First-principles data

* Ba2Zr6BCl17 [I4/m], at 1.5 GPa: PBEsol lattice parameter a 11.18 angstrom, lattice constant c 9.753 angstrom, calculated density 3.909 g/cm3, ⟨d$_{NN}$⟩ 2.517 angstrom, shortest B–X distance (X in the first shell) 2.275 angstrom, maximum distance from B to its first-shell neighbors 2.295 angstrom [measured: Ba2Zr6BCl17 (I4/m) at ambient pressure: a = 11.473, c = 9.881 Å (diffraction)]
* trigonal Ge$_{2}$SbGaTe$_{5}$ [P3m1], (0001) biaxial strain, ε$_{∥}$ = +2.4%, ε$_{⊥}$ = 0: LDA (remark: doubtful: the k-mesh, or the interpolation on it, may be too coarse) density of states within about 0.2 eV of the Fermi energy 0.270 states/eV per atom
* tetragonal La$_{2}$RuAlO$_{6}$ [P4/mmm]: WC net spin moment 0.0 μB per atom
* trigonal Cs$_{2}$MnNiI$_{6}$ [P$\bar{3}$m1], -3.6% [1$\bar{1}$00] uniaxial strain: PBE net spin moment 0.3 μB per atom
* trigonal Pb$_{2}$Zn$_{2}$S$_{3}$Se [P3m1]: r2SCAN directional harmonic mean hole mass ⟨1/m$_{h}$*⟩⁻¹ 0.739 mₑ
* tetragonal TiNbC$_{2}$ [P4/mmm]: r2SCAN density of states within about 0.2 eV of the Fermi energy 0.305 states/eV per atom, avg. Fermi velocity v$_{F}$ 6.600 10⁵ m/s, Voigt–Reuss–Hill shear modulus 219.1 GPa, aggregate Young's modulus Y (VRH) 525.0 GPa, elastic stiffness coefficient c$_{11}$ 568.7 GPa, elastic stiffness coefficient c$_{12}$ 175.6 GPa
* trigonal In$_{4}$TeSe$_{2}$S [P3m1]: PBE+D3(BJ) (remark: without LO-TO splitting) maximum zone-center phonon frequency (no LO-TO splitting) 248 cm-1
* hexagonal AlVN$_{2}$H [P$\bar{6}$m2]: PBEsol density of states within about 0.2 eV of the Fermi energy 0.252 states/eV per atom, spin polarisation in the vicinity of the Fermi level -38.57 %, max. atomic spin moment m$_{s}$ 0.664 Bohr magnetons
* C, sheet, +4% uniaxial strain in its plane, at right angles to a shortest lattice vector, other dimensions held: AM05 (remark: doubtful; without LO-TO splitting) maximum zone-center phonon frequency (no LO-TO splitting) 1513 cm-1
* Ga2Al2AsSb3 [R3m], -1.5% uniaxial strain along [0001]: LDA conduction-band effective mass 0.16 mₑ
* rhombohedral LaIr$_{3}$ [R$\bar{3}$m], (0001) in-plane biaxial strain of -0.8%: PET-MAD-S 1.6 (machine-learned potential) mean atomic volume 18 A^3/atom
* orthorhombic TaWCN [Pmm2], -1.5% [001] uniaxial strain: rev-vdW-DF2 density of states within about 0.2 eV of the Fermi energy 0.080 states/eV per atom, strain energy 4.490 meV atom⁻¹, uniaxial stress σ (positive in tension) -9.331 GPa
* tetragonal Rh$_{2}$Cu [I4/mcm]: LDA (VWN) calculated band-gap energy 0.0 eV
* trigonal Nb$_{3}$VC$_{2}$ [P3m1], [1$\bar{1}$00]–[11$\bar{2}$0] shear strain: +3%: r2SCAN+D3(BJ) calculated band-gap energy 0.0 eV
* NbSi3C2Ge2 [Cmm2]: rev-vdW-DF2 density of states within about 0.2 eV of the Fermi energy 0.441 states/eV per atom
* spinel CuTi$_{2}$S$_{4}$, (001) in-plane biaxial strain of +2%: PBE (remark: doubtful) density of states within about 0.4 eV of the Fermi energy 0.489 states/eV per atom
* AuCu3-type ScPd$_{3}$, in the unit cell of LuPd$_{3}$: PBE bulk modulus 107 GPa
* SnSi3 [P3m1], at 3 GPa: r2SCAN+rVV10 density of states within about 0.4 eV of the Fermi energy 0.141 states/eV per atom
* orthorhombic MgCdZn$_{2}$O$_{4}$ [Amm2], -0.8% [010] uniaxial strain: r2SCAN directional harmonic mean hole mass ⟨1/m$_{h}$*⟩⁻¹ 0.678 mₑ
* Mn3Co2O5 [R-3m]: PBE density of states within about 0.2 eV of the Fermi energy 0.931 states/eV per atom, spin polarisation in the vicinity of the Fermi level -23.39 %, max. atomic spin moment m$_{s}$ 4.202 Bohr magnetons
* orthorhombic BaNb$_{4}$V$_{2}$O$_{16}$ [Amm2]: PBE+U E$_{form}$ -2.8 eV atom⁻¹
* rock-salt LaS [Fm-3m]: PBEsol density of states within about 0.2 eV of the Fermi energy 0.541 states/eV per atom, avg. Fermi velocity v$_{F}$ 7.308 10⁵ m/s, Voigt–Reuss–Hill shear modulus 43.61 GPa, aggregate Young's modulus Y (VRH) 112.7 GPa, elastic stiffness coefficient c$_{11}$ 221.2 GPa, elastic stiffness coefficient c$_{12}$ 25.22 GPa
* monoclinic In$_{2}$Al$_{3}$BN$_{6}$ [Cm]: r2SCAN (remark: doubtful: it includes the strain energy of another functional's geometry) E$_{form}$ -0.8 eV atom⁻¹
* orthorhombic Mg$_{3}$PbF$_{8}$ [Cmmm]: PBE+D3 calculated band-gap energy 3.8 eV
* YInTe$_{2}$Cl$_{2}$, sheet, biaxial in-plane strain ε = +1.2%: HSE06 calculated band-gap energy 2.7 eV
* tetragonal lithium nitride hydride (Li$_{4}$NH) [I4$_{1}$/a], (100) in-plane biaxial strain of +2%: PBEsol static relative permittivity 12
* orthorhombic ordered Ge$_{0.375}$Si$_{0.625}$ [Cmm2], +1.6% [010] uniaxial strain: GFN1-xTB (tight binding) (remark: without LO-TO splitting) maximum zone-center phonon frequency (no LO-TO splitting) 435 cm-1
* rhombohedral MoIr [R$\bar{3}$m], (0001) in-plane biaxial strain of +3%: PBEsol lattice parameter a 2.814 angstrom, lattice constant c 13.34 angstrom, calculated density 15.69 g/cm3, ⟨d$_{NN}$⟩ 2.754 angstrom, shortest Ir–X distance (X in the first shell) 2.754 angstrom, maximum distance from Ir to its first-shell neighbors 2.814 angstrom
* rhombohedral CoNiSi$_{2}$As$_{2}$ [R3m]: PET-OMat-S (machine-learned potential) (remark: doubtful: it relaxed to a cell whose proportions differ from the given one's by over 8%) mean atomic volume 15 A^3/atom
* antifluorite sodium selenide, -2% [001] uniaxial strain: MS2 mean atomic volume 26 A^3/atom [measured: unstrained Na2Se (Fm-3m): volume 26.31 Å³/atom (diffraction)]
* Au4In3Sn [Pmm2], +3% biaxial strain in the (010) plane: PET-OMat-S (machine-learned potential) strain energy 4.158 meV atom⁻¹, average of the two in-plane principal stresses (tension taken as positive) 0.906 GPa
* zincblende lithium chloride: optB86b-vdW energy difference ΔE vs. the rock salt (B1) structure 19.58 meV atom⁻¹